DFT results

ordered In₀.₃₇₅Al₀.₆₂₅P [P3m1]; DFT (LDA) (remark: doubtful: it includes the strain energy of another functional's geometry); formation enthalpy -0.43 eV per atom
Fe₃MnNi₁₂ [P4/mmm], +1.6% (001) biaxial strain; DFT-PBEsol; cell volume per atom 10.8 Å^3/atom
RhTi [P6̄m2]; revPBE; average DOS within approximately ±0.2 eV of the Fermi level 1.462 states/eV per atom; avg. Fermi velocity v_F 2.659 10⁵ m/s
Ba₂O₉SrTi₃ [Cmmm], at 8 gigapascals; DFT-PBE (remark: doubtful); hole eff. mass (directional harmonic avg.) 1.158 m_0
Al₄Co₄Ga₄Zr [I4/mmm]; DFT-PBE; calculated E_g sampled on the k-grid (possibly larger than the full-zone gap, set to 0 when less than 0.1 eV) 0.00 eV
antifluorite Na₂S [Fm3̄m], -0.8% (001) biaxial strain; DFT-r2SCAN; cell volume per atom 22.5 Å^3/atom [measured: unstrained Na2S (Fm-3m): volume 23.39 Å³/atom (diffraction)]
PbSiGe2 [Pmm2]; DFT (LDA); cell volume per atom 24.6 Å^3/atom
Al₂Ir [P4/mmm], [110] axis strained by +1.5%, remaining dimensions unchanged; revTPSS; average DOS within approximately ±0.2 eV of the Fermi level 0.337 states/eV per atom; avg. Fermi velocity v_F 8.141 10⁵ m/s
ZnF2 [Pbcn]; DFT-PBEsol; cell volume per atom 11.4 Å^3/atom [measured: ZnF2 (P42/mnm): volume 11.56 Å³/atom (diffraction)]
HfO₆Pb₂Ti [P4/mmm]; DFT-PBE; calculated band gap E_g 1.56 eV
ordered Ge₀.₅Si₂.₅N₄ [R3̄m], at 3 gigapascals; GFN1-xTB (tight binding); calculated band gap E_g 2.22 eV
Na₂NbO₆Ta [R3], -1% (0001) biaxial strain; DFT-PBE (remark: doubtful); hole eff. mass (directional harmonic avg.) 3.583 m_0
Bi6TeSe5 [P3m1]; PET-OMat-S+D3(BJ) (machine-learned potential) (remark: without LO-TO splitting); top zone-centre optical mode 166 cm-1
Sc2Se3 [Pnma], +1% biaxial strain in the (100) plane; DFT-PBE (remark: doubtful: the gap is so narrow that the bands may be inverted); effective mass of electrons 0.71 m_0
GeTe, 2D sheet; PBE+SOC; calculated band gap E_g 0.81 eV
AlRu₂Ta [P4/mmm], +1.5% uniaxial strain parallel to [100]; PET-OMAD-S (machine-learned potential); strain energy 3.046 meV atom⁻¹; applied uniaxial stress (σ > 0 for tension) 4.531 GPa